Simulation summary

r2SCAN meta-GGA run on BiNb3O9 in P21/m, No. 11 (remark: has imaginary modes; without LO-TO splitting) finished: top zone-centre optical mode = 925 cm-1
r2SCAN+U run on Sr4MnPdO8 in Cmmm, No. 65 (remark: has imaginary modes; without LO-TO splitting) finished: top zone-centre optical mode = 769 cm-1
r2SCAN+U run on CoP2O6 in C2/c (remark: without LO-TO splitting) finished: top zone-centre optical mode = 1262 cm-1
r2SCAN meta-GGA run on TlH5P2O8 in C2/c, No. 15 (remark: has imaginary modes; without LO-TO splitting) finished: top zone-centre optical mode = 3092 cm-1
r2SCAN+U run on Ag2FeAlO4 in P-3m1, No. 164 (remark: without LO-TO splitting) finished: top zone-centre optical mode = 715 cm-1
PBEsol+U run on Cu2Ru3O8 in C2/m (remark: without LO-TO splitting) finished: top zone-centre optical mode = 723 cm-1
r2SCAN+rVV10 run on SrCa2SnTe4 in P2/m, No. 10 (remark: without LO-TO splitting) finished: top zone-centre optical mode = 197 cm-1
r2SCAN+rVV10 run on pyrargyrite (silver thioantimonite) (remark: without LO-TO splitting) finished: top zone-centre optical mode = 333 cm-1; vs measured: highest zone-centre phonon = 322 cm⁻¹ (powder, 77 K, infrared absorption)
r2SCAN meta-GGA run on BaCuPdF6 in C2, No. 5 (remark: has imaginary modes; without LO-TO splitting) finished: top zone-centre optical mode = 446 cm-1
r2SCAN meta-GGA run on Ba6Ru2ON6 in R-3, No. 148 (remark: without LO-TO splitting) finished: top zone-centre optical mode = 764 cm-1
r2SCAN meta-GGA run on Rb3AuSi4 in Pmmn, No. 59 (remark: without LO-TO splitting) finished: top zone-centre optical mode = 468 cm-1
r2SCAN+U run on MgNiFe4O8 in R3m, No. 160 (remark: without LO-TO splitting) finished: top zone-centre optical mode = 681 cm-1
r2SCAN meta-GGA run on AsPO5 in P212121, No. 19 (remark: without LO-TO splitting) finished: top zone-centre optical mode = 1177 cm-1
r2SCAN meta-GGA run on barium dititanate in C2, No. 5 (remark: without LO-TO splitting) finished: top zone-centre optical mode = 885 cm-1; vs measured: highest zone-centre phonon = 881.5 cm⁻¹ (confocal Raman)
r2SCAN+rVV10 run on AgC2N2H4S in P-1, No. 2 (remark: without LO-TO splitting) finished: top zone-centre optical mode = 3476 cm-1
r2SCAN+U run on Ca3Cr2Ti3O12 in Ia-3d, No. 230 (remark: without LO-TO splitting) finished: top zone-centre optical mode = 858 cm-1
r2SCAN+rVV10 run on InGeS3 in C2/m, No. 12 (remark: without LO-TO splitting) finished: top zone-centre optical mode = 424 cm-1
r2SCAN meta-GGA run on Zr5Ti7O24 in P2 (remark: without LO-TO splitting) finished: top zone-centre optical mode = 811 cm-1
r2SCAN meta-GGA run on Th2B2C3 in Pnnm, No. 58 (remark: without LO-TO splitting) finished: top zone-centre optical mode = 1376 cm-1
r2SCAN meta-GGA run on SrCaCu2O4 in I4/mmm, No. 139 (remark: has imaginary modes; without LO-TO splitting) finished: top zone-centre optical mode = 553 cm-1
r2SCAN meta-GGA run on Sr2Ru3O8 in C2/m, No. 12 (remark: without LO-TO splitting) finished: top zone-centre optical mode = 620 cm-1
r2SCAN meta-GGA run on BaNd2O4 in Pnma, No. 62 (remark: without LO-TO splitting) finished: top zone-centre optical mode = 561 cm-1
r2SCAN+U run on CoMn(PO4)2 in P21/m, No. 11 (remark: without LO-TO splitting) finished: top zone-centre optical mode = 1192 cm-1
r2SCAN meta-GGA run on Bi2SiO5 in Cmc21 (remark: without LO-TO splitting) finished: top zone-centre optical mode = 1032 cm-1